DFT results

[HSE] Cs2KGaF6 (Fm-3m): volume = 18.6 Å³/atom
[PET-OMat-S (machine-learned potential)] SnHg3Se4 (I4/mmm): volume = 25.1 Å³/atom
[HSEsol] YLuZr6Cu4 (I4mm): volume = 19.8 Å³/atom
[MACE-MPA-0 (machine-learned potential)] Ca4Ir4Si3Ge (R3): volume = 21.6 Å³/atom
[GGA-PBEsol] V3Mn3Ge2 (Pmm2): volume = 12.0 Å³/atom
[r²SCAN] MoNi2Si2 (I4/mmm): volume = 12.3 Å³/atom
[LDA+U] MgZnO2 (Pmmn): volume = 9.2 Å³/atom
[GGA-PBEsol] trilithium nitride (Li3N) (P6/mmm), -1% equibiaxial strain in (0001): volume = 10.6 Å³/atom; vs measured: unstrained Li3N (P6/mmm): volume 11.36 Å³/atom (diffraction)
[r²SCAN] NbAg7 (Fm-3m): volume = 17.5 Å³/atom
[MACE-MPA-0 (machine-learned potential)] Nb8Pd (Fmmm): volume = 17.9 Å³/atom
[SevenNet-l3i5 (machine-learned potential)] Ba2TiSnO6 (Fm-3m), -2.25% equibiaxial strain in (001): volume = 13.5 Å³/atom
[r2SCAN+rVV10] Cr2Ni2AgAu3 (Fmmm): volume = 14.8 Å³/atom
[HSE] Zr5Al2Si3 (R-3m): volume = 20.7 Å³/atom
[GGA-PBEsol] TiTa7 (P4/mmm), +1% uniaxial strain along [001]: volume = 17.6 Å³/atom
[CHGNet 0.3.0+D3(BJ) (machine-learned potential)] K2SnAs2 (Ibam), uniaxial [010] strain of +0.8%: volume = 31.4 Å³/atom
[HSE] YGaPbSi (P4/mmm): volume = 22.1 Å³/atom